With MPB, on r2SCAN+rVV10 with the gap of HSE06, we obtain for β-NaFeO2-type LiInS2 a lower wavelength bound of a waveguide's anomalous-dispersion regime of 759 nm.
Calculations on YCu3O4 [Pm-3n] with r2SCAN yield an α_sol (flat surface) of 72 %, a light transmittance τ_v of a layer of thickness 10 nm under daylight illumination of 78 %, a localised surface plasmon Q factor (−ε_1/ε_2) for 633 nm light of 0.00, a reflectance at 633 nm of 11 % and a color coordinate difference a* − b* of 3.9.
With r2SCAN, we obtain for K4MnO4 (potassium manganese oxide) [P-1] (remark: the magnetic order is undecided) a largest local moment of 2.26 μ_B, a saturation magnetisation μ_0M_s of 0.00 T and a magnetic energy difference ΔE = E_other − E_FM (lowest-energy other order) of 0.0 meV per magnetic atom.
With HSE06, we obtain for LiGeNbO5 [Pnma] a theoretical minimum direct energy gap of 5.42 eV and a theoretical E_g (with SOC) of 5.24 eV.
Calculations on intermetallic LaSc4Pd5 [P4/mmm] with r2SCAN yield an average volume per atom of 19.0 Å³ per atom.
Calculations on YAlSe3 (yttrium aluminum selenide) [Pm] with r2SCAN yield a shear modulus of 18 GPa and an elastic modulus (E) of 45 GPa.
With r2SCAN+U, we obtain for FeSb3(PO4)6 [R3] a minimum optical vibrational frequency of 76 cm⁻¹.
Calculations on hcp Zr with r2SCAN yield a relative width of the superconducting gap distribution on the Fermi surface (r2SCAN functional) of 35 %, a ξ_0 (clean limit, r2SCAN) of 298 nm, an intrinsic London penetration depth calculated with r²SCAN of 60 nm, a twice the first moment of the Eliashberg function α²F(ω) of 113.7 meV² and an ω_log (r2SCAN) of 12.5 meV.
With r2SCAN, we obtain for Gd2Ti2O5Te2 [I4/mmm] an enthalpy of formation of -2.89 eV atom⁻¹.
With r2SCAN, we obtain for ZrVSi (zirconium vanadium silicide) [P4/nmm] a resistivity–MFP product of 16.7 10⁻¹⁶ Ω m², a product of bulk resistivity and mean free path along the most favourable axis of 13.6 10⁻¹⁶ Ω m², a resistivity times electron mean free path along the axis where the product is largest of 30.7 10⁻¹⁶ Ω m² and a current spin polarization P (majority minus minority) of 0.00 %.
Calculations on TiTa3B8 [P6/mmm] with r2SCAN yield an enthalpy of formation of -0.81 eV atom⁻¹.
With r2SCAN, we obtain for L21 MgNi2Sn a compression modulus of 129 GPa.
Calculations on ordered W0.5Mo0.5O2 [Cmmm] with r2SCAN+U yield an average volume per atom of 11.8 Å³ per atom.
With r2SCAN, we obtain for KNb4O6 (potassium niobium oxide) [P4/mmm] a shear modulus of 107 GPa and an elastic modulus (E) of 272 GPa.
Calculations on K4ZnBi2 [C2221] with Boltzmann equation in r2SCAN yield a mean fractional phonon linewidth at T = 300 K from r²SCAN Boltzmann transport calculations of 11.15 %.
With Boltzmann equation in r2SCAN, we obtain for HfSnO4 [Cmmm] an off-diagonal share of κ_lat at 300 K with the r2SCAN meta-GGA of 1.01 %, a κ_ph anisotropy ratio (max/min, 300 K, r2SCAN-BTE) of 1.84, a lattice thermal conductivity along the least conductive direction at 300 K (BTE, r2SCAN) of 25.40 W/mK, a mean relative phonon linewidth at 300 K (r2SCAN) of 1.0 % and an average lattice thermal conductivity at 300 K from the Boltzmann transport equation with r2SCAN of 33.10 W/mK.
Calculations on intermetallic BaPtZn2 (010) [Cmcm] with r2SCAN yield an electron work function of 1.96 eV.
With the Boltzmann equation for a metal (r2SCAN, scaled by Ziman's formula, with PBEsol's spin-orbit correction), we obtain for Ti2WGe2 (titanium tungsten germanide) [P4/mbm] (spin-orbit: if heavy) a phonon contribution to the resistivity at 77 K from Ziman's formula with the r2SCAN functional and any spin-orbit coupling (SOC) correction of 9.22 μΩ·cm.
With r2SCAN, we obtain for Cu4Te5Se [Pmmn] a r2SCAN plasma frequency of 3.16 eV, a line resistivity at 8 nm linewidth and 300 K (square cross-section, r2SCAN) of 66.7 μΩ·cm, a ρ_ph(77 K) from Ziman's resistivity formula of 17.50 μΩ·cm, a τ_Drude (300 K, r2SCAN) of 6.2 fs, a r2SCAN relative temperature coefficient of the electron-phonon resistivity, d(ln ρ)/dT, at 300 K of 0.342 % per K and a ρ_max/ρ_min over crystal directions in r2SCAN of 2.30.
With Boltzmann equation in r2SCAN+U, with Rh's mass set to 52, we obtain for BeRh2O4 (beryllium rhodium oxide) [Pnma] (temperature: 300, mass of: Rh, mass: 52.0) an orientation-averaged phonon thermal conductivity at 300 K from the Boltzmann transport equation using r²SCAN+U and a modified mass for one element of 74.95 W/mK, a κ_L along the highest-κ_L direction with one element's mass modified (BTE, r²SCAN+U, 300 K) of 80.98 W/mK, a κ_lat along the lowest-conductivity axis (T = 300 K, BTE, r²SCAN+U, mass of one atomic species changed) of 68.72 W/mK, a r²SCAN+U Boltzmann-transport phonon thermal conductivity anisotropy factor (maximum/minimum) at 300 K with one element's atomic mass altered of 1.18, a mean lattice thermal conductivity κ_l at 300 K with all elements monoisotopic and one assigned a different mass (Boltzmann transport, r2SCAN with a Hubbard U) of 75.38 W/mK and a mean phonon Γ/ω at 300 K (r2SCAN+U BTE, atomic mass of one species altered) of 0.25 %.
In the lab, Ca2PbSi3O9 (P-1) shows a volume of 13.24 Å³/atom (diffraction). With first-order quasi-harmonic phonons in HSE06 (with r2SCAN's k-mesh correction), we obtain for margarosanite (Ca2PbSi3O9) a mean atomic volume at 300 K from the HSE06 hybrid functional with lattice vibrations included of 13.47 Å³ per atom and an absolute ratio of negative- to positive-Grüneisen mode contributions to thermal expansion at 300 K (HSE06) of 0.00 %.
Calculations on Bi6NbO12 (bismuth niobium oxide) [R-3] with PBEsol yield a compression modulus of 101 GPa.
With derived from AMSET without the carriers' screening of phonons (r2SCAN's bands fitted to HSE06's, with spin-orbit coupling), and from the phonons' Boltzmann equation (r2SCAN+rVV10), we obtain for SrBiO2Cl [Cmcm] a dimensionless figure of merit at 900 K, optimised over electron concentration, with the phonon thermal conductivity scaled from 300 K of 0.263.
With r2SCAN, we obtain for intermetallic NiRhSn4 [I422] a root-mean-square Fermi speed ⟨v_F²⟩^(1/2) of 7.02 10⁵ m/s.